DFT results

## CsLuO2 [R-3m]
DFT-HSE06 results
calculated minimum vertical band gap: 4.114 eV

## C18H10F3NO6S4 [P-1], 2 GPa
r²SCAN+D3(BJ) results
calculated minimum vertical band gap: 1.072 eV

## C4H10F4GeS2 [P21/c], 4.5 GPa
r²SCAN+rVV10 results
calculated minimum vertical band gap: 5.073 eV

## C6ClI2N3O6 [C2]
r²SCAN+D3(BJ) results
calculated minimum vertical band gap: 2.242 eV

## Sc3SbIn2F14 [Imm2]
N12-SX results
calculated minimum vertical band gap: 5.233 eV
median optical transition energy E_med: 9.380 eV

## Sr2Ca2AsBiO [I4mm]
DD-r²SCANH results
calculated minimum vertical band gap: 1.793 eV

## 3R-CuCNS, biaxially strained by -2% in the (10-10) plane
GLLB-SC results
calculated minimum vertical band gap: 4.047 eV
experiment: CuCNS (rhombohedral beta-CuCNS, R3m): smallest direct gap = 3.84 eV (film, UV-vis absorption)

## TiOF2 [Cmmm], same cell size and shape as NbOF2
AM05 results
calculated minimum vertical band gap: 1.759 eV

## CO2 [R-3m]
rVV10 results
calculated minimum vertical band gap: 7.113 eV

## YTaO4 [Cmc21], [001] axis strained uniaxially by +3%
DFT (LDA) results
calculated minimum vertical band gap: 3.689 eV
experiment: unstrained YTaO4 (C2/c): band gap = 5.0 eV (transmittance)

## W3CrO12 [Cm], biaxially strained by +1% in the (001) plane
DFT-r2SCAN results
calculated minimum vertical band gap: 1.475 eV

## AlSiO3 [P-31m], [1-100] axis strained uniaxially by -2%
DFT-HSE06 results
calculated minimum vertical band gap: 7.212 eV
harmonic mean of the directional hole effective masses: 0.791 m₀
strain energy: 4.643 meV atom⁻¹
stress along the uniaxial loading direction (positive for tension): -7.006 GPa

## α-SeO2, [100] axis strained uniaxially by -2.4%
GW (G0W0 from r²SCAN) results
calculated minimum vertical band gap: 5.583 eV
median optical transition energy E_med: 8.989 eV

## Sc6TeO12 [R-3]
GW (G0W0 from PBE) results
calculated minimum vertical band gap: 5.808 eV
median optical transition energy E_med: 10.27 eV

## Cs2PbTe2 [Ibam], biaxially strained by -2.4% in the (001) plane
B1WC results
calculated minimum vertical band gap: 2.328 eV

## BaCa2GaO4F [I4/mcm], biaxially strained by -1% in the (001) plane
DFT-r2SCAN results
calculated minimum vertical band gap: 5.080 eV

## Sr2B2O5 [Immm]
r²SCANh results
calculated minimum vertical band gap: 4.511 eV

## Ba3SiO5 [I4/mcm]
rev-vdW-DF2 results
calculated minimum vertical band gap: 3.600 eV

## RbBrF2 [R-3m]
PBEsol+SOC results
calculated minimum vertical band gap: 2.782 eV

## Nb2O5 [P-1], 12 GPa
GW (G0W0 from HSE06) results
calculated minimum vertical band gap: 3.853 eV
experiment: Nb2O5 (orthorhombic T-phase, Pbam) at ambient pressure: band gap = 3.42 eV (powder, UV-vis spectroscopy)

## LiBaPb3B3N6 [R-3m]
DFT-PBEsol results
calculated minimum vertical band gap: 1.208 eV

## InGaWO6 [P-31c], -0.5% uniaxial strain along [0001]
B3PW91 results
calculated minimum vertical band gap: 4.602 eV

## Sr2PbB3P3O15 [C2], +2% uniaxial strain along [100]
MGGAC results
calculated minimum vertical band gap: 6.034 eV

## SnAsS3 [R-3], on the lattice of SnPS3
DFT-HSE06 results
calculated minimum vertical band gap: 1.482 eV

## Ag2AsOF5 [Imm2]
DD-RSH-CAM results
calculated minimum vertical band gap: 6.492 eV
median optical transition energy E_med: 16.43 eV

## K3AlF6 [Fm-3m], Fm-3m starting geometry
DSH results
calculated minimum vertical band gap: 12.89 eV

## Sr3MoO6 [P21/c], 2 GPa
DFT-HSE06 results
calculated minimum vertical band gap: 3.916 eV

## IF5 [Cmc21], at 3 GPa
DFT (LDA) results
calculated minimum vertical band gap: 4.538 eV

## HgAl2O4 [P-42m]
B3PW91 results
calculated minimum vertical band gap: 3.394 eV

## RbKCdO2 [I4mm]
r²SCANh results
calculated minimum vertical band gap: 2.765 eV
median optical transition energy E_med: 7.104 eV

## C7H4BrNS [P21]
evGW0@r²SCAN results
calculated minimum vertical band gap: 4.979 eV

## NaAg3HfTe4 [P-43m]
DFT-HSE06 results
calculated minimum vertical band gap: 2.964 eV